| Crystal | Space group | System | Theory | Volume per atom [Å³ per atom] | observed |
|---|---|---|---|---|---|
| ordered Ga0.25Sc0.25Al0.5N | R-3m, #166 | - | GGA-PBEsol | 9 | - |
| NbTaW2 | Cmm2 | - | rev-vdW-DF2 | 17 | - |
| TiSiC2 | P-4m2, #115 | -1% (110) biaxial strain | PET-OMat-S (machine-learned potential) | 12 | - |
| RbLuSe2 | R-3m, #166 | - | PET-OMAD-S (machine-learned potential) | 29 | volume = 29.06 Å³/atom (153 K, diffraction) |
| hcp aluminum | P63/mmc, #194 | - | PBE+D3 | 16 | Al (Fm-3m): volume = 16.41 Å³/atom (diffraction) |
| wurtzite zinc oxide | - | - | CHGNet 0.3.0 (machine-learned potential) | 12 | volume = 11.90 Å³/atom (293 K, diffraction) |
| fluorite-type AuGa2 | - | under uniaxial strain of -2.4% in the [001] direction | GGA-PBEsol | 19 | unstrained AuGa2 (Fm-3m): volume = 18.57 Å³/atom (diffraction) |
| hcp Cd | P63/mmc | - | PW91 | 22 | volume = 21.59 Å³/atom (diffraction) |